First-principles data

Crystal; Space group; System; lab value; Functional; Result
BaSiGe; #10; superlattice with 1/1 periodicity; -; DFT-HSE06; computed energy band gap 0.00 eV
NbNi2; #71; -; -; SevenNet-0 (machine-learned potential); compression modulus 242 GPa
Ta5Nb5Mn2; #51; superlattice with 2/2 periodicity; -; DFT-r2SCAN; "theoretical density 12.20 g cm⁻³; ⟨dNN⟩ 2.711 Å; length of lattice vector a 13.63 Å; b-axis lattice constant 3.217 Å; cell parameter along the c axis 9.183 Å; mean Nb–neighbor distance (14 nearest neighbors) 2.989 Å"
CsNaZn2P2; #99; -; -; DFT-HSE06; "length of lattice vector a 4.130 Å; cell parameter along the c axis 8.715 Å; theoretical density 3.894 g cm⁻³; ⟨dNN⟩ 2.742 Å; mean P–neighbor distance (4 nearest neighbors) 2.516 Å"
Ca2MoWO8; P2/c; 2 + 2 superlattice; -; PET-OMat-S (machine-learned potential); "Voigt–Reuss–Hill shear modulus 27.42 GPa; E_VRH 73.15 GPa; Poisson's ratio νH in the Hill approximation 0.334; polycrystalline longitudinal elastic wave velocity vl 4.691 km s⁻¹; S-wave velocity of the polycrystalline material 2.342 km s⁻¹; Debye temperature from elastic constants 328.5 K"
BaLi2Ga; #166; -; -; SevenNet-l3i5 (machine-learned potential); formation energy -0.19 eV atom⁻¹
In; I4/mmm; -; volume = 25.49 Å³/atom (diffraction); r2SCAN-L; cell volume per atom 27.6 Å3/atom
ZrSi2-type HfGe2; -; -; -; vdW-DF3-opt2; mean density of states in a window of roughly ±0.4 eV centred on EF 0.298 states/eV per atom